Calculated properties

At the DFT-PBEsol level, Bi₂SrBaO₂Te₃ [Cm] shows a Hill-averaged shear modulus GH of 18.81 GPa, a polycrystalline Young's modulus (Hill) of 47.48 GPa, a Poisson's ratio (Voigt–Reuss–Hill average) of 0.262, a longitudinal sound velocity vl (polycrystalline) of 2.920 km s⁻¹ and a transverse acoustic velocity vT in polycrystalline form of 1.657 km s⁻¹.
According to DFT-r2SCAN, TeO2 [C2] (+1.5% biaxial strain in the (100) plane) has a V/N of 16.1 A^3/atom. Experimentally, unstrained TeO2 (P41212) has a volume of 14.66 Å³/atom (diffraction).
At the DFT-r2SCAN level, Nb₂PdS₄TeSe [Cm] (remark: doubtful: it includes the strain energy of another functional's geometry) shows a formation energy of -0.87 eV/atom.
At the MS1 level, AlGaP₂ [Pmc2₁] shows a V/N of 20.6 A^3/atom.
According to PET-OMat-S (machine-learned potential), YInGa2N4 [I-4] (-1.2% biaxial strain in the (001) plane) has an energy difference ΔE with respect to the unstrained lattice of 1.927 meV/atom and an avg. in-plane stress (+ = tension) of -1.843 GPa.
At the AM05 level, NbAlO₄ [I4̄m2] (+2% biaxial strain in the (001) plane, other dimensions held) shows a calculated min. direct gap of 1.932 eV.
At the DFT-r2SCAN level, Cs₄H₄TeSSe₂ [Cm] (remark: without LO-TO splitting) shows a highest-frequency Γ mode without LO–TO splitting of 2652 1/cm.
According to optB86b-vdW, Mg₅OSe₄ [I4̄m2] has a harmonic average of the effective mass of holes over crystal directions of 1.454 m_0.
At the DFT-PBEsol level, Ta₈SiGe₃ [P422] shows a density of electronic states g(E) within roughly 0.4 eV on either side of the Fermi level of 0.606 states/eV per atom, a Hill-averaged shear modulus GH of 103.3 GPa, a polycrystalline Young's modulus (Hill) of 267.7 GPa, an elastic stiffness constant C11 of 329.4 GPa, an elastic stiffness constant C12 of 172.3 GPa and an elastic stiffness constant C13 of 164.5 GPa.
According to GW (G0W0 from r2SCAN), MgRb₂H₄ [I4/mmm] (on the lattice of Cs2MgH4) has a calculated electronic band gap of 5.43 eV.
According to WC, AlGa₂BP₄ [P3m1] has a V/N of 18.3 A^3/atom.
At the DFT-HSE06 level, Pt₂SeS [Fmmm] (remark: without LO-TO splitting) shows a highest-frequency Γ mode without LO–TO splitting of 408 1/cm.